Computed values

| Crystal | Space group | System | Functional | Remark | Result | lab value |
|---|---|---|---|---|---|---|
| xenotime YPO4 | I41/amd | - | r2SCAN | - | bulk modulus K 150 GPa | bulk modulus = 132 GPa (zircon, ultrasound) |
| Zr3Ru4Bi | Im-3m | (110) surface | r2SCAN+rVV10 | - | surface energy per unit area 1.75 J/m^2 | - |
| Hf6W3Mo2Re6Zn | R-3m, rhombohedral | pair: Mo Re | a learned potential, in random cells that it relaxed and DFT didn't | - | E_ord (MLIP energies, cells relaxed with the MLIP and not DFT) -7 meV atom⁻¹ | - |
| Rb3Rh2I9 | P63/m, hexagonal | - | vdW-DF-cx | - | density 5.08 g/cm³; energy relative to the most stable decomposition products 18 meV atom⁻¹ | - |
| Mo12Ge11Si13H | Pm, monoclinic | without spin polarization | r2SCAN | - | average volume per atom 14.5 Å³ per atom | - |
| Ti3Cu2Ag | P4/nmm, tetragonal | - | r2SCAN | the magnetic order is undecided | net magnetic moment μ 0.00 Bohr magnetons per atom | - |
| GeIrSe | P21/c | - | r2SCAN | - | computed E_gap 1.00 eV | - |
| BiRe2O6 | C2/c, monoclinic | v(O)⁰ defect, under oxygen-rich conditions | r2SCAN | - | defect formation energy 4.02 eV | - |
| BaAcSiO3N | Pnma | (101) surface | r2SCAN | - | IP 3.65 eV | - |
| GaSbTe | Pnma, orthorhombic | - | r2SCAN | - | average volume per atom 31.5 Å³ per atom | - |
| Fe2MnSn | P4/mmm, tetragonal | - | r2SCAN | - | computed E_gap 0.00 eV | - |
| TiW2C2 | R-3m | (01-15) surface | r2SCAN | - | workfunction 4.12 eV | - |
| Sr2CaAlO4F | Ima2, orthorhombic | - | HSEsol | - | computed minimum vertical gap between the valence and conduction bands 6.70 eV; density 4.61 g/cm³; energy relative to the most stable decomposition products 14 meV atom⁻¹ | - |
| Ni3InGa2 | P6/mmm, hexagonal | - | r2SCAN | - | modulus of elasticity in shear 70 GPa; elastic modulus (E) 178 GPa | - |
| GaAl3Te4 | P3m1 | (0001) surface | r2SCAN+rVV10 | - | surface energy per unit area 0.12 J/m^2 | - |
| CuCrO4 | P-1, triclinic | - | r2SCAN+U+rVV10 | - | average volume per atom 13.9 Å³ per atom | - |